ordered HgS0.5Se0.25Te0.25 (I-42m) | Stillinger-Weber (force field) | volume per atom 27.8 A^3/atom
MoW2Se6 (P-6m2), P = 2 GPa | rev-vdW-DF2 | volume per atom 20.3 A^3/atom
TiVN2 (R-3m), -1.5% biaxial strain in the (0001) plane | DFT-PBEsol | volume per atom 8.7 A^3/atom
RhRuZr6 (I4/mmm), -1.2% (001) biaxial strain | DFT-r2SCAN | volume per atom 20.0 A^3/atom
full-Heusler TiFe2Ge (Fm-3m) | SevenNet-0 (machine-learned potential) | volume per atom 12.2 A^3/atom
Ru3NbO8 (C2/m), P = 10 GPa | BEEF-vdW | volume per atom 10.8 A^3/atom
Fe7Ni2 (P-3m1), +2.4% biaxial strain in the (0001) plane | rVV10 | volume per atom 12.2 A^3/atom
MoZnN2 (P63/mmc) | DFT-r2SCAN | volume per atom 9.8 A^3/atom
CaK2I4 (I4/mmm) | DFT-r2SCAN | volume per atom 47.6 A^3/atom
SnCu3 (P63/mmc), -1.2% (11-20) biaxial strain | DFT-r2SCAN | volume per atom 14.0 A^3/atom [measured: unstrained SnCu3 (Cmcm): volume 14.29 Å³/atom (293 K, diffraction)]
ordered Cd0.375Hg0.125Zn0.5S (R3m) | DFT-r2SCAN | volume per atom 22.5 A^3/atom
ZnZr3N2 (P63/mmc) | DFT-r2SCAN | volume per atom 14.9 A^3/atom
Cd2MgSSe2 (Cmc21) | PET-OMat-S (machine-learned potential) | volume per atom 27.5 A^3/atom
B2Al5As4Sb3 (R3m) | PET-OMat-S (machine-learned potential) | volume per atom 23.3 A^3/atom
MoTa2W6Nb3 (Immm), P = 3 GPa | PET-MAD-S 1.6 (machine-learned potential) | volume per atom 16.4 A^3/atom
NiTi (P-3), -0.5% uniaxial strain along [0001] | DFT-PBEsol | volume per atom 13.1 A^3/atom [measured: unstrained NiTi (P-3): volume 13.66 Å³/atom (diffraction)]
V3Mo3RhGa (R3) | PET-OMat-S (machine-learned potential) | volume per atom 14.5 A^3/atom
Sn2LaKO6 (P4/mmm) | SCAN | volume per atom 13.4 A^3/atom
Au2PtMg3 (P4/mmm) | DFT-r2SCAN | volume per atom 16.7 A^3/atom
AlAuAg (Cmmm) | PET-OMat-S (machine-learned potential) | volume per atom 16.7 A^3/atom
TiZrThO6 (Cm), -0.8% [100] uniaxial strain | r²SCAN+rVV10 | volume per atom 13.7 A^3/atom
GaAgMgBa (R3m), P = 3 GPa | DFT-PBEsol | volume per atom 25.4 A^3/atom
Al12Y (Fm-3m) | PET-MAD-S 1.6 (machine-learned potential) | volume per atom 24.9 A^3/atom
Cr5V3 (P4/mmm), +2% (110) biaxial strain | DFT-r2SCAN | volume per atom 12.1 A^3/atom